When hexagonal VZrHf2N4 (P-6m2) (on the lattice of Hf2ZrTiN4) is calculated with HSE06, the computed band gap is 0.00 eV.

When D03 GaFe3 (+6.75% shear strain between [001] and [110]) is calculated with r2SCAN+rVV10, the computed band gap is 0.00 eV.

When tetragonal Al3NiAg2 (P4/mmm) (on the lattice of Rh2NiAl3) is calculated with HSE06, the computed band gap is 0.00 eV.

We ran HSE06 on orthorhombic MgCa2O3 (Immm) (at 4.5 GPa) and found that its computed band gap is 5.89 eV.

When hexagonal CuMgP (P63mc) is calculated with HSE06, the computed band gap is 1.01 eV.

We ran HISS on monoclinic HfSe3 (P21/m) and found that its computed band gap is 1.30 eV. In experiments on it, the optical gap is 1.02 eV (ZrSe3 type, diffuse reflectance spectroscopy).

When cubic AlTi3C (Pm-3m) (+2.25% uniaxial strain along [110]) is calculated with optB88-vdW, the computed band gap is 0.00 eV.

When CaAg2S4 (I41/a) is calculated with revPBE0, the computed band gap is 0.96 eV.

When tetragonal AlRhWNb (P4mm) is calculated with HSE06, the computed band gap is 0.00 eV.

We ran GW (G0W0@r2SCAN) on trigonal Te (P3121) (+0.5% uniaxial strain along [0001]) and found that its computed band gap is 0.99 eV. As measured, unstrained Te (P3121) has a band gap of 0.33 eV.

When trigonal Al5GaN5P (P3m1) (+1% biaxial strain in the (0001) plane) is calculated with HSE06, the computed band gap is 0.00 eV.

When orthorhombic Cu2SiS3 (Cmc21) (+2% uniaxial strain along [100]) is calculated with HSE06, the computed band gap is 2.54 eV. Experiment gives unstrained Cu2SiS3 (Cc) a band gap of 2.56 eV (powder).

We ran PBEsol+SOC on tetragonal HfLi4S4 (I-42m) and found that its computed band gap is 3.03 eV.

We ran DD-r2SCANH+SOC on BaAl2Se2Te2 (Cccm) (-2% uniaxial strain along [100]) and found that its computed band gap is 3.40 eV.

When tetragonal Pd2Ge (P4/nmm) is calculated with HSE06, the computed band gap is 0.00 eV.

We ran HSE06+D3(BJ) on Ag2ZrCl6 (R-3) (-2% biaxial strain in the (0001) plane) and found that its computed band gap is 4.00 eV.

When hexagonal W2YB6 (P6/mmm) is calculated with PBEsol+SOC, the computed band gap is 0.00 eV.

When trigonal Ge3STe5 (P3m1) is calculated with HSE06, the computed band gap is 0.00 eV.

When tetragonal PtNb2 (I4/mcm) is calculated with HISS+SOC, the computed band gap is 0.00 eV. In the lab, PtNb2 (P42/mnm) shows a band gap of 0 eV (a metal, no gap).

We ran r²SCAN on hexagonal TiS (P-6m2) and found that its computed band gap is 0.00 eV.

We ran r2SCAN+D3(BJ)-ATM on monoclinic Ca3P2O8 (C2/m) and found that its computed band gap is 6.34 eV.

We ran HISS on monoclinic WNiO4 (P2/c) (+3% biaxial strain in the (100) plane) (remark: not the ground state) and found that its computed band gap is 4.55 eV. Experimentally, unstrained WNiO4 (monoclinic wolframite, P2/c) has a band gap of 3.0 eV (powder, 300 K, optical absorption).

We ran HSE06 on orthorhombic Zn3Cd2S2Se3 (Imm2) (-0.75% uniaxial strain along [010]) and found that its computed band gap is 2.02 eV.

We ran HSE06 on RbMgTlF4 (I4mm) and found that its computed band gap is 5.35 eV.

We ran r2SCAN+D3(BJ) on AuBr3 (P-1) (at 4.5 GPa) and found that its computed band gap is 0.65 eV.

When orthorhombic IrRu (Pmma) is calculated with HSEsol, the computed band gap is 0.00 eV.

We ran HISS on tetragonal CoTi2 (I4/mmm) (at 4 GPa) and found that its computed band gap is 0.00 eV. Experimentally, CoTi2 (Fd-3m) at ambient pressure has a band gap of 0 eV (a metal, no gap).

We ran HSE06 on tetragonal Al2BAs3 (I-4m2) (-1.5% biaxial strain in the (001) plane) and found that its computed band gap is 1.48 eV.

We ran optB86b-vdW+SOC on Ru6GeSi2 (P-62m) and found that its computed band gap is 0.00 eV.

We ran HSE06 on hexagonal MgCsBr3 (P63/mmc) and found that its computed band gap is 5.25 eV.

When rhombohedral Pt5W (R32) is calculated with PBEsol+SOC, the computed band gap is 0.00 eV.

When monoclinic Mo5Sc (C2/m) (at 6 GPa) is calculated with HSE06, the computed band gap is 0.00 eV.